DFT results

Crystal & Space group & Case & experimental value & Method & Remark & Result \\
\hline
monoclinic TaO$_{2}$ (tantalum dioxide) & No. 14 & - & - & hybrid DFT (HSE06) & doubtful: it includes the strain energy of another functional's geometry & formation enthalpy -2.70 eV per atom \\
orthorhombic Ca$_{2}$Cr$_{3}$Ni$_{3}$P$_{6}$Sr & No. 22 & at 3 GPa & - & DFT (PBEsol) & - & mean atomic volume 14.9 Å3/atom \\
trigonal Se$_{8}$Te$_{2}$W$_{5}$ & No. 156 & on the lattice of Pt5Se8Te2 & - & DFT (LDA) & - & near-Fermi-level density of states (DOS, window half-width ≈ 0.4 eV) 0.898 states/eV per atom \\
AgSbTe2 & Amm2 & - & AgSbTe2 (P4/mmm): volume = 27.91 Å³/atom (293 K, diffraction) & DFT (r2SCAN) & - & mean atomic volume 28.0 Å3/atom \\
rhombohedral BiCl$_{6}$Sc & No. 148 & - & - & PET-OMat-S+D3(BJ) (machine-learned potential) & - & elastic tensor component C$_{44}$ 22.58 GPa; polycrystalline Poisson's ratio ν (Hill average) 0.250; longitudinal sound velocity v$_{l}$ (polycrystalline) 3.622 km/s; transverse sound velocity v$_{t}$ of the polycrystalline aggregate 2.090 km/s; Θ$_{D}$ (elastic) 233.4 K \\
tetragonal HfOSe & No. 129 & - & - & DFT (LDA) & - & computed direct band gap 0.831 eV \\
CuNCO & P21/m & - & - & r²SCAN+D3(BJ) & - & formation enthalpy -0.34 eV per atom \\
tetragonal UBi$_{2}$ (uranium dibismuthide) & No. 129 & - & volume = 29.33 Å³/atom (diffraction) & hybrid DFT (HSE06) & not the ground state & mean atomic volume 30.1 Å3/atom \\
K2CaCl4 & I4/mmm & - & - & DFT (LDA) & without LO-TO splitting & top zone-centre optical mode 344 cm-1 \\
rhombohedral GePt$_{4}$S$_{5}$ & No. 166 & - & - & DFT (PBEsol) & - & formation enthalpy -0.10 eV per atom \\
rhombohedral Cu$_{3}$SSeTl$_{2}$ & No. 160 & - & - & DFT (r2SCAN) & - & elastic tensor component C$_{33}$ 51.65 GPa; elastic tensor component C$_{44}$ 17.63 GPa; polycrystalline Poisson's ratio ν (Hill average) 0.288; longitudinal sound velocity v$_{l}$ (polycrystalline) 2.568 km/s; transverse sound velocity v$_{t}$ of the polycrystalline aggregate 1.402 km/s; Θ$_{D}$ (elastic) 169.2 K \\
tetragonal Ir$_{2}$PdPt & No. 123 & on the lattice of Ir2PtNi & - & rVV10 & - & near-Fermi-level density of states (DOS, window half-width ≈ 0.2 eV) 1.140 states/eV per atom; average Fermi velocity 4.073 10⁵ m/s \\
rhombohedral C$_{5}$Si$_{4}$Ti & No. 160 & +2% uniaxial strain along [1-100] & - & DFT (r2SCAN) & - & computed band gap 1.23 eV \\
monoclinic K$_{2}$Ti$_{4}$O$_{9}$ (potassium tetratitanate) & No. 12 & -1.2% uniaxial strain along [010] & unstrained K2Ti4O9 (C2/m): band gap = 3.54 eV (optical absorption edge) & hybrid DFT (HSE06) & - & computed band gap 4.96 eV \\
orthorhombic MnTe$_{2}$ (manganese ditelluride) & No. 64 & +1.6% biaxial strain in the (001) plane, other dimensions held & - & PBEsol+DMFT & - & max. long-lived d moment (PM state) 3.132 μ_B; maximum equal-time d-shell moment 3.359 μ_B \\
triclinic C$_{5}$H$_{12}$Cl$_{2}$N$_{4}$OZn & No. 2 & at 1.5 GPa & - & DFT (LDA) & - & hole conductivity effective mass (directional harmonic mean) 3.155 m₀ \\
orthorhombic N$_{2}$TeZr$_{2}$ & No. 71 & +3% biaxial strain in the (001) plane, other dimensions held & - & PET-OMat-S (machine-learned potential) & - & strain-induced change in total energy 29.42 meV/atom; average of the two in-plane principal stresses (tension taken as positive) 7.491 GPa \\
tetragonal Au$_{6}$NiPd & No. 139 & +1% biaxial strain in the (001) plane & - & vdW-DF3-opt1 & - & near-Fermi-level density of states (DOS, window half-width ≈ 0.2 eV) 0.452 states/eV per atom \\
L12 titanium trialuminide & - & -2% uniaxial strain along [110] & unstrained TiAl3 (phase not stated): band gap = 0 eV (metallic, no gap) & mBEEF & - & computed band gap 0.00 eV \\
Mn2Pt5Co & P3m1 & - & - & MVS & - & near-Fermi-level density of states (DOS, window half-width ≈ 0.2 eV) 0.676 states/eV per atom; spin polarization near the Fermi level -38.81 %; maximum local spin moment 4.026 μ_B \\
trigonal HfMn$_{3}$Zn$_{8}$ & No. 156 & - & - & rev-vdW-DF2 & - & near-Fermi-level density of states (DOS, window half-width ≈ 0.4 eV) 0.659 states/eV per atom; spin polarization near the Fermi level -60.24 %; maximum local spin moment 3.633 μ_B \\
Fe6In2N & P4/mmm & - & - & PET-OMat-S (machine-learned potential) & - & G$_{H}$ 52.41 GPa; VRH-averaged elastic modulus E 134.7 GPa; elastic tensor component C$_{11}$ 173.8 GPa; elastic tensor component C$_{12}$ 68.59 GPa; elastic tensor component C$_{13}$ 84.43 GPa; elastic tensor component C$_{33}$ 125.7 GPa \\
monoclinic Fe$_{2}$Mn$_{2}$Ni$_{3}$Pt & No. 12 & - & - & SOGGA & - & near-Fermi-level density of states (DOS, window half-width ≈ 0.4 eV) 0.993 states/eV per atom; maximum local spin moment 3.015 μ_B \\
tetragonal CdHgSe$_{2}$ & No. 123 & on the lattice of CdHgS2 & - & r²SCAN+D3(BJ) & - & near-Fermi-level density of states (DOS, window half-width ≈ 0.2 eV) 0.262 states/eV per atom; average Fermi velocity 6.205 10⁵ m/s \\